Computed values

Task: estimate the r2SCAN result for Mg<sub>2</sub>SSe in P-4m2 (uniaxial strain ε = +2.4% along [001]).
Answer: mean atomic volume 24.4 A^3/atom

Task: estimate the PET-OMAD-S (machine-learned potential) result for PbGeSi<sub>4</sub> in P3m1.
Answer: mean atomic volume 23.3 A^3/atom

Task: estimate the vdW-DF3-opt2 result for Ti4SiGe3Te4 in I-42m (remark: doubtful: it relaxed to a cell whose proportions differ from the given one's by over 8%).
Answer: mean atomic volume 20.3 A^3/atom

Q: What does SevenNet-0 (machine-learned potential) give for Ta3NbV4Al4 in Pmm2 (remark: doubtful: it relaxed to a cell whose proportions differ from the given one's by over 8%)?
A: The mean atomic volume is 15.7 A^3/atom.

As measured, CaTiF6 (R-3m) has a volume of 16.99 Å³/atom (diffraction).
Task: estimate the PET-OMAD-S (machine-learned potential) result for calcium hexafluorotitanate in Fm-3m.
Answer: mean atomic volume 17.4 A^3/atom

Q: What does LDA give for Ga3Bi3Te4Se2 in P-1?
A: The mean atomic volume is 27.5 A^3/atom.

Q: What does LDA give for Ti<sub>3</sub>Al<sub>2</sub> in R-3m (remark: doubtful)?
A: The mean atomic volume is 15.6 A^3/atom.

Task: estimate the PBEsol result for TiTaCr<sub>4</sub> in F-43m ((110) plane strained biaxially by +2%).
Answer: mean atomic volume 13.5 A^3/atom

Task: estimate the r2SCAN result for CaAu2Sn2 in I4/mmm.
Answer: mean atomic volume 24.6 A^3/atom

Task: estimate the r2SCAN+SOC result for L12 Cu<sub>3</sub>Al.
Answer: mean atomic volume 12.1 A^3/atom

Task: estimate the HSE06 result for AuGeP in P3m1.
Answer: mean atomic volume 17.6 A^3/atom

Q: What does LDA give for InGaTeS<sub>2</sub> in Cmc2<sub>1</sub>?
A: The mean atomic volume is 24.4 A^3/atom.